Computed values

Formula	Space group	Method	Remark	Result	measured
cubic Mg4B6O12S	I-43m, No. 217	hybrid DFT (HSE06)	-	theoretical smallest direct band-gap energy Eg,dir 7.29 eV; theoretical energy gap including spin-orbit interaction 7.28 eV	-
trigonal NaTlHfF6	P-31c, No. 163	hybrid DFT (HSE06)	-	theoretical smallest direct band-gap energy Eg,dir 6.70 eV; theoretical energy gap including spin-orbit interaction 6.45 eV; theoretical smallest same-k valence-to-conduction gap with SOC 6.45 eV	-
monoclinic RbTl2GeS3	C2/m, No. 12	r2SCAN+rVV10	-	theoretical smallest direct band-gap energy Eg,dir 2.00 eV; theoretical energy gap including spin-orbit interaction 1.62 eV	-
monoclinic Sr2V3O8	C2/m, No. 12	GW (G₀W₀@r2SCAN)	-	theoretical smallest direct band-gap energy Eg,dir 1.70 eV; theoretical energy gap including spin-orbit interaction 1.61 eV; abs(E_VBM↑ − E_VBM↓) 2.51 eV; separation of the spin-resolved conduction band edges Ec↑ and Ec↓ 0.59 eV; VBM quasiparticle weight Z 0.66; CBM quasiparticle weight Z 0.68	-
Al2O3	C2/c	hybrid DFT (HSE06)	-	theoretical smallest direct band-gap energy Eg,dir 6.54 eV; theoretical energy gap including spin-orbit interaction 6.54 eV	Al2O3 (R-3c): band gap 8.8 eV; Al2O3 (phase not stated): band gap 9.0 eV (bulk)
dimorphite (As4S3)	Pnma, No. 62	hybrid DFT (HSE06)	-	theoretical smallest direct band-gap energy Eg,dir 2.71 eV; theoretical energy gap including spin-orbit interaction 2.71 eV	-
orthorhombic SrSnOSe	Pnma, No. 62	r2SCAN+rVV10	-	theoretical smallest direct band-gap energy Eg,dir 1.75 eV; theoretical energy gap including spin-orbit interaction 1.71 eV	-
Cs2LiHSe	Amm2	hybrid DFT (HSE06)	-	theoretical smallest direct band-gap energy Eg,dir 3.26 eV; theoretical energy gap including spin-orbit interaction 3.13 eV	-
Rb2LiPCl6	Fm-3m	hybrid DFT (HSE06)	-	theoretical smallest direct band-gap energy Eg,dir 3.76 eV; theoretical energy gap including spin-orbit interaction 3.28 eV	-
rhombohedral KLi2AsBr6	R-3, No. 148	r2SCAN+rVV10	-	theoretical smallest direct band-gap energy Eg,dir 3.52 eV	-
orthorhombic Ti2N2BrCl	Pmm2, No. 25	hybrid DFT (HSE06)	-	theoretical smallest direct band-gap energy Eg,dir 1.60 eV; theoretical energy gap including spin-orbit interaction 1.60 eV	-
orthorhombic WO(PO4)	P212121, No. 19	hybrid DFT (HSE06)	-	theoretical smallest direct band-gap energy Eg,dir 0.94 eV	-
cubic Rb3P6N11	P4132, No. 213	hybrid DFT (HSE06)	-	theoretical smallest direct band-gap energy Eg,dir 5.32 eV; theoretical energy gap including spin-orbit interaction 5.32 eV	-
K2HfSnS4	P2/m	hybrid DFT (HSE06)	-	theoretical smallest direct band-gap energy Eg,dir 0.79 eV; theoretical energy gap including spin-orbit interaction 0.59 eV; theoretical smallest same-k valence-to-conduction gap with SOC 0.79 eV	-
rhombohedral Dy6TeO12	R-3, No. 148	hybrid DFT (HSE06)	4f levels left out	theoretical smallest direct band-gap energy Eg,dir 4.76 eV; theoretical energy gap including spin-orbit interaction 4.59 eV; theoretical smallest same-k valence-to-conduction gap with SOC 4.75 eV	-
tetragonal NdSeF	P4/nmm, No. 129	hybrid DFT (HSE06)	4f levels left out	theoretical smallest direct band-gap energy Eg,dir 1.74 eV	-
rhombohedral Mg2MnIrO6	R3, No. 146	hybrid DFT (HSE06)	-	theoretical smallest direct band-gap energy Eg,dir 0.66 eV	-
Fr2S2	Immm	hybrid DFT (HSE06)	-	theoretical smallest direct band-gap energy Eg,dir 2.52 eV; theoretical energy gap including spin-orbit interaction 2.31 eV; theoretical smallest same-k valence-to-conduction gap with SOC 2.52 eV	-
monoclinic VBr2·2H2O	C2/m, No. 12	hybrid DFT (HSE06)	-	theoretical smallest direct band-gap energy Eg,dir 3.97 eV	-
monoclinic KAgLa2Br8	P2/m, No. 10	hybrid DFT (HSE06)	-	theoretical smallest direct band-gap energy Eg,dir 3.80 eV; theoretical energy gap including spin-orbit interaction 3.77 eV	-
hexagonal Ag3BO3	P63/mmc, No. 194	hybrid DFT (HSE06)	-	theoretical smallest direct band-gap energy Eg,dir 1.60 eV; theoretical energy gap including spin-orbit interaction 0.63 eV; theoretical smallest same-k valence-to-conduction gap with SOC 1.59 eV	-
C16H18Br2N2NiO2S4	P-1	hybrid DFT (HSE06)	-	theoretical smallest direct band-gap energy Eg,dir 3.06 eV	-
RbCoNbSe3	P21/m	hybrid DFT (HSE06)	-	theoretical smallest direct band-gap energy Eg,dir 1.21 eV	-
monoclinic LiSiF5	C2/c, No. 15	DFT (r2SCAN)	-	theoretical smallest direct band-gap energy Eg,dir 8.61 eV	-